DFT results

AuAgPt6 (P4/mmm, no. 123), 1/1 SL
functional: DFT-HSE06
DOS near E_F (about ±0.4 eV): 0.630 states/eV per atom

UPS (P4/nmm, no. 129)
functional: DFT-r2SCAN
magnetization M: 0.8 μ_B/atom
lab value: saturation moment per atom 0.3433 μB (single crystal, 20 K, vibrating-sample magnetometry)

InCr2Y2 (Cmmm, no. 65)
functional: DFT-PBEsol
polycrystalline transverse sound velocity: 2.178 km/s
Debye temperature from elastic constants: 264.1 K

Ni3Rh (I4/mmm, no. 139)
functional: PET-OMat-S (machine-learned potential)
G_Hill: 91.08 GPa
modulus of elasticity (Hill average): 237.2 GPa
C11: 270.3 GPa
C12: 164.6 GPa
C13: 162.6 GPa
C33: 278.1 GPa

matlockite-type BaFI (P4/nmm, no. 129)
functional: DFT-r2SCAN
cell length a: 4.671 Å
unit-cell edge length c: 8.037 Å
D_calc: 5.364 g/cc
average nearest-neighbour interatomic distance: 2.997 Å
mean F–neighbor distance (4 nearest neighbors): 2.696 Å
lab value: a = 4.66, c = 7.95 Å (E0_1 type); BaFI (P4/nmm): density 5.45 g/cm³ (Eu-doped)

CrB-type VB (Cmcm, no. 63)
functional: PBEsol+DMFT
largest long-lived d-shell local moment in the paramagnetic state: 0.060 Bohr magnetons
largest instantaneous d-shell magnetic moment: 1.765 Bohr magnetons
quasiparticle mass renormalisation: 1.178

In2Se (R-3m, no. 166)
functional: DFT-PBEsol
DOS near E_F (about ±0.4 eV): 0.340 states/eV per atom

Ce2O3 (P-3m1, no. 164)
functional: OFR2
V/N: 15 Å3/atom
lab value: Ce2O3 (P321): volume 15.80 Å³/atom (diffraction)

ZrHfSSe3 (Pm, no. 6)
functional: LAK
remark: doubtful: it includes the strain energy of another functional's geometry
E_f: -1.6 eV per atom

VSe2H, isolated sheet, bilayer, parallel stacking, Se over Se
functional: HISS
calculated minimum direct band gap: 2.760 eV

SiP, sheet, two layers, turned 180°, P over Si
functional: rVV10
bilayer binding energy: 0.354 J/m^2

Ca6SeTeS4 (C2, no. 5)
functional: DFT-r2SCAN
V/N: 25 Å3/atom

AsTeS2 (P1, no. 1)
functional: B3LYP
calculated electronic band gap: 1.8 eV

CuIr2Co2Fe3 (P4mm, no. 99), 1/1 SL
functional: MS-B86bl
DOS near E_F (about ±0.4 eV): 0.725 states/eV per atom
spin polarization ratio near the Fermi energy: 5.15 %
maximum local spin moment: 2.970 Bohr magnetons

Ga2AgS3Br (Cm, no. 8)
functional: DFT-r2SCAN
m_e*: 0.26 m_e

YSi2 (P6/mmm)
functional: HSE12s
DOS near E_F (about ±0.4 eV): 0.465 states/eV per atom